NbN (P63mc)
functional: DFT-PBE
density of states within about 0.2 eV of the Fermi energy: 0.290 states/eV per atom
⟨v_F⟩: 3.129 10⁵ m/s

2H-SnS2, 6 GPa
functional: PBE+D3(BJ)
elastic stiffness constant C33: 85.51 GPa
elastic stiffness constant C44: 27.78 GPa
Poisson's ratio (Voigt–Reuss–Hill average): 0.297
experiment: SnS2 (2H (also labelled 1T), trigonal berndtite, P-3m1) at ambient pressure: C33 = 39 GPa (single crystal, 295 K, rho*v_L^2 from time-domain Brillouin scattering velocity)